Compound; Symmetry; System; experiment; Theory; Remark; Result
trigonal MnFe5Se6; No. 164; under biaxial strain of +1.2% in the (0001) plane; -; DFT-LDA; -; magnetic moment 0.22 μ_B/atom
Sc2Se2Te; -; sheet; -; r²SCAN; -; calculated band gap 1.44 eV
tetragonal cesium superoxide; No. 139; under biaxial strain of +2% in the (001) plane; unstrained CsO2 (I4/mmm): a = 4.459, c = 7.332 Å (290 K, time-of-flight neutron powder diffraction), density 3.8 g/cm³ (298 K); r²SCAN; -; "unit-cell edge length a 4.457 Å; c lattice constant 7.220 Å; ρ 3.819 g cm⁻³; average distance from each atom to its closest neighbor 1.867 Å; lattice strain perpendicular to the (001) planes -0.284 %"
Zn5S3Se2; R3m; -; -; r²SCAN; -; harmonic average of the effective mass of holes over crystal directions 0.417 m₀
GaAlPSb; P3m1; -; -; GGA-PBEsol; -; "ρ 4.222 g cm⁻³; average distance from each atom to its closest neighbor 2.450 Å; unit-cell edge length a 4.088 Å; c lattice constant 6.779 Å; ⟨d_NN⟩ (P site, 4-fold coordination) 2.440 Å"
orthorhombic Pb3ZrTi2O9; No. 25; under biaxial strain of +1.6% in the (001) plane; -; PBE0; -; calculated minimum direct band gap 4.447 eV
rhombohedral InAlO3; No. 160; -; -; r²SCAN; doubtful: it includes the strain energy of another functional's geometry; ΔE_f -2.57 eV/atom
cubic ZrSe2 (zirconium diselenide); No. 225; -; -; vdW-DF-cx; without LO-TO splitting; ω_max(Γ) 165 cm^-1
rhombohedral SnZnS2; No. 160; -; -; rev-vdW-DF2; -; harmonic average of the effective mass of holes over crystal directions 0.646 m₀
MgCd5S3Se3; P3m1; -; -; PET-MAD-S 1.6 (machine-learned potential); -; bulk modulus K 54 GPa
trigonal Ca6Bi3Br2Cl; No. 157; -; -; r²SCAN; -; electron effective mass m* 0.26 m₀
monoclinic CdNTe3; No. 12; -; -; PBE+D3(BJ); -; ΔE_f 0.40 eV/atom
wurtzite aluminum phosphide; No. 186; under biaxial strain of -3.6% in the (11-20) plane; -; LAK; -; electron effective mass m* 0.34 m₀
SnPbSi14; P-42m; -; -; PET-OMat-S (machine-learned potential); without LO-TO splitting; ω_max(Γ) 470 cm^-1
monoclinic ordered Sn0.5Si0.5Se2; No. 5; -; -; SCAN; -; electron effective mass m* 0.44 m₀
B2AlAs3; Imm2; -; -; LDA (VWN); -; harmonic average of the effective mass of holes over crystal directions 0.243 m₀
orthorhombic ZnIn2O4 (zinc indate); No. 62; -1.2% [100] uniaxial strain; -; DFT-LDA; -; calculated band gap 0.68 eV
hexagonal ordered NiS0.5Se0.5; No. 187; -; -; MACE-MPA-0 (machine-learned potential); -; elastic tensor component C44 3.25 GPa
orthorhombic AuGaF4; No. 65; -; -; PBE+D3(BJ); -; frequency of the lowest Γ-point optical mode (negative values denote imaginary frequencies) -45.81 cm^-1
rhombohedral Hf3Si3N8; No. 146; -; -; PET-OMAD-S (machine-learned potential); -; bulk modulus K 158 GPa
hexagonal B2NSb; No. 187; -; -; r2SCAN+rVV10; -; ΔE_f 1.60 eV/atom
CaCo2SnO6; R32; at 3 GPa; -; GGA-PBEsol; -; volumetric change -1.477 %
trigonal RuCoVSi6; No. 156; -; -; PET-OMat-S (machine-learned potential); -; frequency of the lowest Γ-point optical mode (negative values denote imaginary frequencies) 110.2 cm^-1
Mo3Ir; Pm-3n; +2.4% biaxial strain in the (001) plane; -; r²SCAN; -; N(E) within ~0.2 eV of E_F 1.153 states/eV per atom